First-principles data

formula; space group; case; method; remark; computed bandgap energy [eV]; measured
TiSnSrBaO6; F-43m; at 5 GPa; optB88-vdW; -; 2.89; -
AlB3N4; Pm; -2% uniaxial strain along [100]; GFN1-xTB (tight binding); -; 0.74; -
zinc-blende Si0.5Ge0.5; -; -; PBE+SOC; -; 0.56; Si0.5Ge0.5 (alloy, amorphous): optical gap 1.45 eV (film, hydrogenated a-Si,Ge:H, about 50 at.% Ge, glow discharge, Tauc plot)
Al3BSb2As2; Pmm2; -; LDA; -; 0.00; -
In4BaSi3; P4/mmm; +1.6% uniaxial strain along [100]; PBE; -; 0.00; -
TiSnSr2O6; I4/m; -1.5% biaxial strain in the (100) plane, other dimensions held; GLLB-SC; -; 5.60; -
germanium-IV; -; at 1 GPa; GFN1-xTB (tight binding); -; 0.00; -
dolomite-type BaB2TiO6; -; +2% uniaxial strain along [0001]; r²SCAN0; -; 5.44; -
tin(II) iodide; -; two-dimensional structure; LDA; -; 1.92; -
Sn3Mg2O5; I-4m2; at 12 GPa; PBE; -; 0.00; -
MnIr; P4/mmm; +3% uniaxial strain along [110], other dimensions held; PBEsol; -; 0.00; -
orthorhombic FeSe; Cmme; -0.75% biaxial strain in the (001) plane; LDA; -; 0.00; -
IrCoNiSi6; I4mm; +3% biaxial strain in the (001) plane, other dimensions held; r²SCAN; -; 0.00; -
Ta3NbC4; Pm-3m; +0.8% biaxial strain in the (001) plane; PBE+SOC; -; 0.00; -
Mg2PBr; R3m; on the lattice of Mg2PI; GW (G0W0@PBE); -; 1.40; -
beta-Si3N4; P63/m; -; PBE; -; 4.25; Si3N4 (amorphous): band gap 5.0 eV (298 K)
AlAg2Li; Pm-3m; -; r²SCAN; -; 0.00; -
NaLiTa2O6; R3; -4.5% uniaxial strain along [11-20]; GW (G0W0@PBE); -; 4.78; -
NiZnGa2; P-3m1; -; PBEsol; -; 0.00; -
titanium dioxide; P3_221; -0.8% biaxial strain in the (0001) plane; GFN1-xTB (tight binding); -; 3.13; unstrained TiO2 (anatase, I41/amd): band gap 3.2 eV (bulk value)
WNbAgO6; R3; -; PBE0@PBE; -; 4.48; -
ordered GaTe0.5Se0.5; P-6m2; at 3 GPa; GW (G0W0@PBE); doubtful: the step to a band edge, which was taken from another method's bands, may not hold here; 0.60; GaTe0.5Se0.5 (alloy, monoclinic, C2/m): band gap 1.8 eV (nanostructure, photoluminescence)
ordered SnS0.6Se1.4; Cm; +2.4% shear strain between [010] and [100]; PBE+D3(BJ); doubtful: the k-points may have missed a band edge, or a crossing of bands; 0.59; -
NiCoFe2; Fm-3m; at 12 GPa; revPBE; -; 0.00; -
rock-salt zinc oxide; -; +0.8% biaxial strain in the (001) plane; RPBE; -; 1.14; unstrained ZnO (P63mc): band gap 3.3 eV (298 K)
Sn2AgLaO6; P4/mmm; at 8 GPa; LDA (VWN); -; 1.50; -
germanium selenide; -; two-dimensional structure, +2% uniaxial strain in its plane, at right angles to a shortest lattice vector; LDA; -; 0.80; -
zinc-blende cadmium sulfide; F-43m; -; GLLB-SC; -; 2.36; band gap 2.42 eV (sphalerite, 298 K)
ordered HgS0.5Se0.5; P3m1; +3% biaxial strain in the (0001) plane; LDA; -; 0.00; -
AgAl5Se8; F-43m; -4.5% biaxial strain in the (001) plane, other dimensions held; HSE06@PBE; -; 1.68; -
ordered Mg0.6Zn0.4Se; Immm; -; PBE+D3(BJ); -; 0.69; -
GaB5N6; P-62m; -0.8% biaxial strain in the (11-20) plane; LDA; -; 3.74; -